Calculated properties

SevenNet-l3i5 (machine-learned potential) gives zinc-blende AlN a cell volume per atom of 10.7 Å³/atom. Experimentally, AlN (P63mc) has a volume of 10.43 Å³/atom (diffraction).